OsO2F3 (Pc): theory against experiment

Volume. Calculations give 12.82 Å³/atom with r2SCAN+rVV10. Measurements give 13.50 Å³/atom (133 K, diffraction).